Calculated properties

compound & space group & method & V/N [Å³/atom] & observed \\
\hline
Li4 Ni1 Si3 Y1 & #129 & DFT (PBE) & 16 & - \\
Fe1 P1 S1 & #14 & r2SCAN meta-GGA & 13 & - \\
Y4MgSe3S4 & Cm & r2SCAN meta-GGA & 26 & - \\
Br6 Cr2 Fe1 & #58 & r2SCAN+U+rVV10 & 26 & - \\
RhO(OH) & R3m & r2SCAN+D4 & 9 & - \\
As1 Se3 Tl3 & #160 & r2SCAN meta-GGA & 30 & volume = 28.50 Å³/atom (diffraction) \\
Cs2MnF4 & P21/m & DFT (PBE) & 26 & - \\
AcF3 & P63/m & r2SCAN meta-GGA & 19 & - \\
Gd1 Mg4 Pt1 & #189 & r2SCAN meta-GGA & 22 & - \\
Nb3 O8 W1 & #1 & r2SCAN meta-GGA & 12 & - \\
Cl2 V1 & #163 & r2SCAN+rVV10 & 21 & - \\
Li2Ti2O5 & P2/m & DFT-LDA & 9 & - \\